- HfSiC<sub>2</sub> (P-4m2, no. 115), -0.75% biaxial strain in the (001) plane: vdW-DF-C09 energy relative to the unstrained cell 1.255 meV/atom, mean in-plane stress, positive in tension -2.050 GPa
- GaBNP (P3m1, no. 156), +1.2% biaxial strain in the (0001) plane: GW (G0W0@PBE) calculated smallest direct gap 1.458 eV
- C15 LuRh2 (Fd-3m): PBEsol density of states within about 0.2 eV of the Fermi level 0.576 states/eV per atom, shear modulus (Hill average) 80.19 GPa, Young's modulus (Hill average) 210.1 GPa, elastic constant C11 262.0 GPa, elastic constant C12 145.4 GPa, elastic constant C44 99.30 GPa
- rock-salt TaC (Fm-3m): PW91 density of states within about 0.4 eV of the Fermi level 0.322 states/eV per atom, Drude plasma energy (mean over directions) 8.110 eV, resistivity times mean free path, ρλ (mean over directions) 7.091 10⁻¹⁶ Ω m²; vs lab value: plasma energy 7.9 eV (fit to optical phase data)